pyroxmangite (MnSiO3): theory against experiment

Volume: measured: 11.60 Å³/atom (diffraction) | calculated: r²SCAN+U 11.59 Å³/atom